We ran DFT-PBE on KFe2Al9 (space group #191) and found that its unit-cell edge length a is 8.045 angstrom and its c is 3.893 angstrom.

Experiment gives Ca2GeO4 (Pnma) a volume of 14.46 Å³/atom (295 K, diffraction). We ran DFT-PBE on Ca2GeO4 (space group Pbam) and found that its volume per atom is 12.2 Å³ per atom.

We ran DFT-PBEsol on SnGe2O6 (space group C2/c) and found that its unit-cell edge length a is 10.05 angstrom, its unit-cell parameter b is 9.038 angstrom, its c is 5.619 angstrom, its theoretical density is 4.971 g/cm³, its mean nearest-neighbour (NN) spacing is 1.780 angstrom and its conventional unit-cell parameter β is 109.5 °.

When Ge3Si3N8 (space group Cc) is calculated with DFT-PBEsol, the unit-cell edge length a is 8.013 angstrom, the unit-cell parameter b is 13.87 angstrom, the c is 5.777 angstrom, the theoretical density is 4.285 g/cm³, the mean nearest-neighbour (NN) spacing is 1.759 angstrom and the conventional unit-cell parameter β is 90.62 °.

We ran DFT-r2SCAN on VZrTi2Si8 (space group #38) and found that its volume per atom is 14.5 Å³ per atom.

When Ir3AlPb2I2 (space group #44) is calculated with rev-vdW-DF2, the D(E) averaged from about 0.2 eV below to about 0.2 eV above E_F is 0.500 states/eV per atom.

We ran DFT-PBE on Ag2Ga3 (space group #164) (remark: doubtful) and found that its D(E) averaged from about 0.2 eV below to about 0.2 eV above E_F is 0.415 states/eV per atom.

When Ge (Fd-3m) is measured, the shear modulus is 54.8 GPa and the Young's modulus is 133 GPa (single crystal, 298 K, whisker, along its axis). When hexagonal-diamond Ge (space group P63/mmc) (started as lonsdaleite) is calculated with Tersoff (force field), the shear modulus (VRH average) is 58.09 GPa, the modulus of elasticity (Hill average) is 138.8 GPa, the elastic constant C11 is 156.7 GPa, the elastic constant C12 is 39.44 GPa, the elastic constant C13 is 31.28 GPa and the elastic constant C33 is 164.9 GPa.

As measured, Ba2BiTaO6 (R-3) has a band gap of 3.2 eV (film, 40 nm, optical absorption). We ran HSE06@PBE on rhombohedral double perovskite Ba2BiTaO6 and found that its theoretical E_gap is 3.77 eV.

Measurements on Si0.5Ge0.5 (alloy, amorphous) find an optical gap of 1.43 eV (film, hydrogenated a-Si,Ge:H, about 50 at.% Ge, magnetron sputtered, Tauc plot). When SiGe (space group #166) (uniaxial [11-20] strain of +3%, laterally clamped) is calculated with HSE06@PBE, the theoretical E_gap is 0.77 eV.

We ran DFT-r2SCAN on Mn2Fe3Pd7 (space group Fmmm) (remark: not the ground state) and found that its magnetic moment per atom is 1.72 Bohr magnetons per atom.

When Sn2MgO3 (space group #129) (biaxially strained by -0.75% in the (001) plane) is calculated with rev-vdW-DF2, the volume per atom is 17.5 Å³ per atom.

We ran DFT-r2SCAN on CuZr (space group Pm-3m) (remark: without LO-TO splitting) and found that its highest-frequency Γ mode without LO–TO splitting is 155 cm⁻¹.

When Sr3HfZr2O9 (space group #123) (+1% strain applied along the [001] axis) is calculated with DFT-PBEsol, the volume per atom is 14.1 Å³ per atom.

We ran PET-MAD-S 1.6+D3(BJ) (machine-learned potential) on WMoS3Te (space group #156) and found that its lowest ω_opt(Γ) (< 0 if imaginary) is 22.45 cm⁻¹.

When tetragonal strontium stannate (space group #140) (P = 7.5 GPa) is calculated with DFT-PBEsol (remark: doubtful: it includes the strain energy of another functional's geometry), the enthalpy with the Pm-3m phase taken as zero is -42.15 meV atom⁻¹.